{"formula": "rhombohedral SnSi₆Ge₇", "sg": "R3, #146", "case": "biaxially strained by -1.6% in the (0001) plane", "xc": "GFN1-xTB (tight binding)", "average volume per atom [Å3/atom]": 23}
{"formula": "D022-TiGa₃", "case": "under uniaxial strain of -2% in the [110] direction", "xc": "PET-OMat-S (machine-learned potential)", "average volume per atom [Å3/atom]": 16, "expt.": "unstrained TiGa3 (I4/mmm): volume 15.75 Å³/atom (diffraction)"}
{"formula": "rock-salt NdSe", "sg": "Fm-3m", "xc": "DFT (r2SCAN)", "average volume per atom [Å3/atom]": 27, "expt.": "volume 25.40 Å³/atom (diffraction)"}
{"formula": "orthorhombic IrCo₂Ni", "sg": "Pmm2, #25", "xc": "PET-OMat-S (machine-learned potential)", "average volume per atom [Å3/atom]": 12}
{"formula": "rhombohedral SrAl₂HfO₆", "sg": "R32, #155", "case": "under 12 GPa pressure", "xc": "DFT (PBEsol)", "average volume per atom [Å3/atom]": 10}
{"formula": "tetragonal Fe₂CoAu", "sg": "P4/mmm, #123", "xc": "SevenNet-l3i5 (machine-learned potential)", "remark": "doubtful: it relaxed to a cell whose proportions differ from the given one's by over 8%", "average volume per atom [Å3/atom]": 14}
{"formula": "PtPd3", "sg": "R-3m", "xc": "EAM (force field)", "average volume per atom [Å3/atom]": 15}
{"formula": "hexagonal NaHg₂", "sg": "P6/mmm, #191", "xc": "DFT (PBEsol)", "average volume per atom [Å3/atom]": 23, "expt.": "volume 23.58 Å³/atom (diffraction)"}
{"formula": "trigonal Ga₅AlAs₆", "sg": "P3m1, #156", "xc": "DFT (PBEsol)", "average volume per atom [Å3/atom]": 23}
{"formula": "tetragonal B₂CoNi", "sg": "P4/mmm, #123", "xc": "DFT (PBE)", "average volume per atom [Å3/atom]": 8}
{"formula": "B2NAs", "sg": "C2/m", "xc": "rVV10", "average volume per atom [Å3/atom]": 11}
{"formula": "tetragonal CuGaSi", "sg": "P4/nmm, #129", "xc": "PET-MAD-S 1.6 (machine-learned potential)", "average volume per atom [Å3/atom]": 16}
{"formula": "BaY2MnO5", "sg": "Immm", "case": "-0.8% uniaxial strain along [100]", "xc": "DFT (PBEsol)", "average volume per atom [Å3/atom]": 14}
{"formula": "rhombohedral HgZnSSe", "sg": "R3m, #160", "case": "biaxially strained by +3% in the (0001) plane", "xc": "DFT-LDA", "average volume per atom [Å3/atom]": 24}
{"formula": "Pb2ZrTiO6", "sg": "Pmm2", "xc": "SevenNet-l3i5 (machine-learned potential)", "average volume per atom [Å3/atom]": 14}
{"formula": "orthorhombic SrPbV₂O₆", "sg": "Amm2, #38", "xc": "PBE+U", "average volume per atom [Å3/atom]": 14}
{"formula": "CuO", "sg": "P42/mmc", "case": "+1.5% biaxial strain in the (001) plane", "xc": "MACE-MPA-0 (machine-learned potential)", "average volume per atom [Å3/atom]": 11, "expt.": "unstrained CuO (C2/c): volume 9.85 Å³/atom (diffraction)"}
{"formula": "orthorhombic GeZr₂SnO₈", "sg": "Amm2, #38", "xc": "MACE-MPA-0 (machine-learned potential)", "average volume per atom [Å3/atom]": 12}
{"formula": "monoclinic SnPbSi₄Ge₆", "sg": "Pm, #6", "case": "biaxially strained by -3% in the (010) plane", "xc": "optB88-vdW", "average volume per atom [Å3/atom]": 24}
{"formula": "WRuN", "sg": "I-4m2", "xc": "DFT (PBE)", "average volume per atom [Å3/atom]": 12}
{"formula": "hexagonal HfCoGa", "sg": "P-62m, #189", "case": "biaxially strained by -1.5% in the (10-10) plane", "xc": "SevenNet-l3i5 (machine-learned potential)", "average volume per atom [Å3/atom]": 15}
{"formula": "monoclinic Ge₃Si₃N₈", "sg": "Pm, #6", "xc": "PET-OMat-S (machine-learned potential)", "average volume per atom [Å3/atom]": 12}
{"formula": "rhombohedral Ta₃CP₂", "sg": "R32, #155", "xc": "DFT (r2SCAN)", "average volume per atom [Å3/atom]": 14}
{"formula": "hcp Ag", "sg": "P63/mmc", "xc": "DFT (PBEsol)", "average volume per atom [Å3/atom]": 17, "expt.": "volume 17.81 Å³/atom (diffraction)"}
{"formula": "trigonal SnGe", "sg": "P3m1, #156", "case": "under uniaxial strain of -3.6% in the [0001] direction", "xc": "GFN1-xTB (tight binding)", "average volume per atom [Å3/atom]": 28}
{"formula": "rhombohedral Co₃NiSi₄", "sg": "R3, #146", "case": "under 3 GPa pressure", "xc": "GFN1-xTB (tight binding)", "average volume per atom [Å3/atom]": 11}
{"formula": "trigonal Au₅Pb₂O₆", "sg": "P-31m, #162", "xc": "SevenNet-0 (machine-learned potential)", "average volume per atom [Å3/atom]": 17}
{"formula": "B1 lanthanum arsenide", "case": "biaxially strained by -1% in the (001) plane", "xc": "DFT (r2SCAN)", "average volume per atom [Å3/atom]": 29, "expt.": "unstrained LaAs (Fm-3m): volume 28.72 Å³/atom (diffraction)"}
{"formula": "monoclinic CoAg", "sg": "P2/m, #10", "xc": "MACE-MPA-0 (machine-learned potential)", "average volume per atom [Å3/atom]": 15}
{"formula": "hexagonal Ga₂TeSe", "sg": "P-6m2, #187", "case": "P-6m2-ordered, unlike-pair fraction 30%", "xc": "PBE+D3(BJ)", "average volume per atom [Å3/atom]": 27}
{"formula": "ZrTi2CoSi4", "sg": "Pm", "xc": "PET-OMat-S (machine-learned potential)", "average volume per atom [Å3/atom]": 15}
{"formula": "monoclinic RbMnPBr", "sg": "Cc, #9", "xc": "DFT (PBEsol)", "remark": "not the ground state", "average volume per atom [Å3/atom]": 28}